DFT results

Cs₂BiH [Cmcm, No. 63] was studied in G0W0 with spin-orbit coupling, where its calculated energy gap equals 1.6 eV.
Within r2SCAN+rVV10, PbGe₂S₃ [Pnma, No. 62] is found to have a magnetic moment of 0.0 μB/atom.
In3AsTe3 [Pm] was studied in HSE06, where its magnetic moment equals 0.0 μB/atom.
RbAuTe [Cmcm, No. 63] was studied in r2SCAN+rVV10, where its V/N equals 37 A^3/atom. As measured, RbAuTe (P63/mmc) has a volume of 32.81 Å³/atom (diffraction).